DFT results

compound; space group; system; method; remark; result; observed
BeCd₃Se₂Te₂; Pmm2; -; DFT (r2SCAN); without LO-TO splitting; maximum zone-center phonon frequency (no LO-TO splitting) 436 cm-1; -
Na₂SnH₆; Fm3̄m; -; AM05; -; effective mass of electrons 0.32 m0; -
TiRuAuPt; Pmmm; using the TiRuIrPt cell parameters; DFT (PBEsol); -; "electron-phonon coupling constant λ 0.317; mean free path of electrons at 300 K 6.251 nm"; -
Cu₃AsS₄; Pmn2₁; biaxial ε∥ = +1%, (100) plane; DFT (PBEsol); -; cell volume per atom 18 Å³/atom; unstrained Cu3AsS4 (Pmn21): volume = 18.27 Å³/atom (diffraction)